Simulation summary

r2SCAN+D3(BJ)-ATM predicts that ordered AlSe₀.₇₅S₀.₂₅ (P3m1) (under uniaxial strain of +1% in the [11-20] direction) has a volume of 24.4 Å³/atom.
PBEsol predicts that C15 Ir₂Ca (Fd-3m) has a volume of 17.5 Å³/atom.
MACE-MPA-0 (machine-learned potential) predicts that Sn2STe (Pm) has a volume of 31.0 Å³/atom.
PET-OMAD-S (machine-learned potential) predicts that tetragonal silver thiogallate ((001)-plane biaxial strain: -1%) has a volume of 20.8 Å³/atom. In experiments on unstrained AgGaS2 (I-42d), the volume is 21.15 Å³/atom (diffraction).
PBEsol gives IrMo (P-3m1) a volume of 14.8 Å³/atom. Experiment gives IrMo (Pmma) a volume of 14.64 Å³/atom (diffraction).
PBEsol predicts that ordered Ca₀.₅Sr₀.₅HfO₃ (P4/mmm) has a volume of 13.6 Å³/atom.
SevenNet-0 (machine-learned potential) predicts that HfWO5 (Pmm2) has a volume of 14.5 Å³/atom.
r2SCAN predicts that CrFePtNi (Pmm2) (+0.75% biaxial strain in the (100) plane) has a volume of 13.0 Å³/atom.